| formula | symmetry | case | functional | remark | theoretical E_gap [eV] | measured |
|---|---|---|---|---|---|---|
| lanthanum diselenide | Immm | ε_biax = +2.25% in the (010) plane | HSE06 hybrid DFT | - | 1.83 | LaSe2 (P21/c): band gap = 1.06 eV (film, optical transmission) |
| body-centered cubic molybdenum | - | ε = +1% along [110], all other strain components zero | DFT-LDA | - | 0.00 | unstrained Mo (Im-3m): band gap = 0 eV (a metal, no gap) |
| SrCuInSe₃ | P2₁/m | - | TASK | - | 1.07 | - |
| hafnium diselenide | R3̄m | ε_biax = -1.5% in the (0001) plane | SCAN+rVV10 | - | 0.44 | unstrained HfSe2 (P-3m1): band gap = 1.13 eV |
| CaMgHfZrN4 | P2/m | - | DD-r2SCANH | - | 1.90 | - |
| magnesium hexafluorotitanate | Fm3̄m | - | r2SCAN0 | - | 8.07 | - |
| CdGaSbSe | R3m | in the CdGaSbS lattice | MVS | - | 1.77 | - |
| CsRb2VO4 | I-42m | at 2.5 GPa | DD-RSH-CAM | - | 7.61 | - |
| ScInS₃ | P2₁/m | in the ScInSe₃ lattice | r2SCAN+D3(BJ)+SOC | - | 2.13 | - |
| D019 Fe₃Sn | - | strained +3.6% in shear between [112̄0] and [0001] | HISS | - | 0.00 | - |
| SnSi₅ | P3m1 | - | B3PW91 | - | 1.11 | - |
| Al₆P₅As | P4̄m2 | uniaxially strained by -0.8% along [001] | HSE06 hybrid DFT | - | 2.16 | - |
| Mg3N2 | R-3c | - | HSE06 hybrid DFT | - | 2.32 | Mg3N2 (Ia-3): band gap = 2.8 eV |
| Cd₆ZnTe₇ | R3m | - | HSE06 hybrid DFT | - | 1.51 | - |
| RhIr2Al3 | P4/mmm | - | rSCAN | - | 0.00 | - |
| ZrTi₄NbN₆ | P3m1 | - | HSE06 hybrid DFT | - | 0.00 | - |
| TiTeSe2S2 | P-1 | +3.6% biaxial strain in the (100) plane, other dimensions held | r2SCAN+D3(BJ) | - | 0.32 | - |
| ScAsS₂ | C2/c | - | DFT (PBEsol) | - | 0.00 | - |
| ScAl₂B₂N₅ | Imm2 | in the GaAl₂B₂N₅ lattice | DFT (PBEsol) | - | 1.68 | - |
| calcium hafnate | R3̄ | - | HSE06 hybrid DFT | - | 6.67 | - |
| CuAgCoBr4 | I-4 | -1.5% uniaxial strain along [110] | DFT-LDA | - | 0.38 | - |
| NaAg₄Br₅ | I4/mmm | ε_biax = -1.6% in the (001) plane | vdW-DF-C09 | - | 0.81 | - |
| InAl2B2N5 | Imm2 | - | DSH | - | 3.96 | - |
| Cu₂CdPbS₂Se₂ | Fmm2 | - | HISS | doubtful | 0.65 | - |
| In₂Al₃P₄As | R3m | in the In₂Ga₃P₄As lattice | WC | - | 0.61 | - |
| YSnSb2 | P4/mmm | - | HSE06 hybrid DFT | - | 0.00 | - |
| ordered Ga₀.₂Al₀.₈N | I4̄ | - | HISS | - | 5.34 | - |
| orthorhombic barium disilicide | Pnma | ε = +1.5% along [001], all other strain components zero | HSE06 hybrid DFT | - | 1.39 | unstrained BaSi2 (Pnma): band gap = 1.3 eV |
| HfTaRh₆ | P4/mmm | - | r2SCAN+SOC | - | 0.00 | - |
| cadmium selenide | R3m | in the CdS lattice | HSE06 hybrid DFT | - | 1.89 | unstrained CdSe (phase not stated): band gap = 1.74 eV (direct, approximate) |
| Hg₄Zn₂S₃Se₃ | P3m1 | - | HSE06 hybrid DFT | - | 0.44 | - |
| zinc-blende SnC | F-43m | - | M08-HX | - | 3.92 | - |